First-principles data

According to r2SCAN meta-GGA, a Te atom occupying a P lattice site (4-fold site) in RbZn<sub>4</sub>P<sub>3</sub> (space group R-3m) (1 in 12) has a lattice constant a of 4.093 Å, a lattice constant c of 34.95 Å, a mean distance from the doped site to its 4 nearest neighbours of 2.688 Å and a change in volume per atom of 2.533 %.
At the HISS level, the (100) surface of K2AgVSe4 (space group Fddd) (4.4 Å film) shows a calculated band gap of 1.74 eV.
At the MACE-MPA-0 (machine-learned potential) level, the neutral Nb self-interstitial in TaNb<sub>2</sub>MoS<sub>8</sub> (space group P-6m2) (48-atom cell, from the pure elements) (remark: doubtful: it includes the strain energy of another functional's geometry) shows a defect formation energy of -1.75 eV.
According to HSE12, a (110) film of Fe4IrAl5 (about 8 Å thick) has a density of states within about 0.2 eV of the Fermi level of 0.118 states/eV per atom, a spin polarisation near the Fermi level of 45.16 % and a largest spin moment on one atom of 3.083 μB.
At the HSE06 hybrid DFT level, W substituting for V (site 1 of 7) in V15Mn (space group Cmmm) (1 in 30) (remark: doubtful: it relaxed to a cell whose proportions differ from the given one's by over 8%) shows a density of states within about 0.4 eV of the Fermi level of 0.975 states/eV per atom.
At the r2SCAN+SOC level, Ru substituting for Rh (11-fold site) in TiRh5As (space group P4/mmm) (1 in 20) (remark: doubtful: the average over energy may be far from the value at the Fermi level itself, and can even change the other way) shows a density of states within about 0.4 eV of the Fermi level of 0.783 states/eV per atom.
According to r2SCAN+D3(BJ), a neutral Ag antisite on the Al site (6-fold site) in Ca<sub>3</sub>Ag<sub>4</sub>Al<sub>7</sub> (space group P-1) (28-atom cell) has a density of states within about 0.4 eV of the Fermi level of 0.335 states/eV per atom.
At the r2SCAN meta-GGA level, the (100) CdSn<sub>4</sub>Te<sub>5</sub> surface (space group I4) (9.8 Å film) shows an electron affinity of 3.97 eV.
At the r2SCAN meta-GGA level, a neutral K vacancy in KBrF4 (space group I4/mcm) (24-atom cell) shows a calculated widest gap near the Fermi level of 3.944 eV and a calculated gap between filled and empty levels of 0.000 eV.
At the r2SCAN meta-GGA level, the (10-10) Y<sub>2</sub>RhGa<sub>3</sub> surface (space group P6<sub>3</sub>/mmc) (14.2 Å film) shows a work function of 3.06 eV.
According to r2SCAN meta-GGA, a Zn atom occupying a Cu lattice site in CaRhCu<sub>4</sub> (space group F-43m) (1 in 16) has a density of states within about 0.4 eV of the Fermi level of 0.412 states/eV per atom.
At the r2SCAN meta-GGA level, Ca<sub>2</sub>AlO<sub>4</sub> (space group I4/mmm) shows a lattice constant a of 3.686 Å and a lattice constant c of 11.79 Å.
According to HSE06 hybrid DFT, the (100) surface of Mg2Cd3Te5 (space group I-4m2) (4.6 Å film) has a calculated smallest direct gap of 3.005 eV. In experiments on Cd0.6Mg0.4Te (alloy, F-43m), the band gap is 2.35 eV (film, 5 K).
According to OFR2, Mn<sub>2</sub>Fe<sub>4</sub>MgZnN<sub>2</sub> (space group I4/mmm) has a density of states within about 0.4 eV of the Fermi level of 0.725 states/eV per atom, a spin polarisation near the Fermi level of -43.01 % and a largest spin moment on one atom of 3.224 μB.
At the vdW-DF-cx level, the (100) TiIrAl<sub>2</sub> surface (space group I-4m2) (11.7 Å film) shows a work function of 4.09 eV.
At the r2SCAN meta-GGA level, a neutral Ru vacancy in RuNiCu2Al4 (space group Amm2) (32-atom cell) shows a density of states within about 0.4 eV of the Fermi level of 0.289 states/eV per atom.
At the r2SCAN meta-GGA level, Sc<sub>2</sub>BiTe (space group R-3m) shows a density of states within about 0.4 eV of the Fermi level of 0.589 states/eV per atom.
According to mBEEF, a Cd atom occupying a Zn lattice site (site 1 of 6) in AgZn<sub>3</sub>InS<sub>5</sub> (space group P1) (1 in 12) (remark: doubtful: it includes the strain energy of another functional's geometry) has a substitution energy of 0.35 eV.
According to HSE06 hybrid DFT, double perovskite LiLa<sub>2</sub>ReO<sub>6</sub> has a volume of 12.5 Å³ per atom.
According to MS-PBEl, CsRbBi<sub>2</sub>H<sub>2</sub> (space group P1) has a calculated band gap of 0.27 eV.
According to r2SCAN meta-GGA, a neutral N vacancy (next to 3 Nb and 3 Ti) in TiNb3C2N2 (space group R3m) (32-atom cell, from the pure elements) has a defect formation energy of 2.15 eV.
At the r2SCAN meta-GGA level, a neutral Zr antisite on the Au site in Zr<sub>6</sub>AuGa (space group Pm-3) (32-atom cell) shows a density of states within about 0.4 eV of the Fermi level of 1.015 states/eV per atom.
According to r2SCAN meta-GGA, a Fe atom occupying a Ru lattice site in SrRu<sub>2</sub>GeP (space group I4mm) (1 in 10) has a substitution energy of 1.21 eV.
According to DFT-LDA, Hf<sub>2</sub>MoPd (space group P4/mmm) has a density of states within about 0.4 eV of the Fermi level of 0.691 states/eV per atom.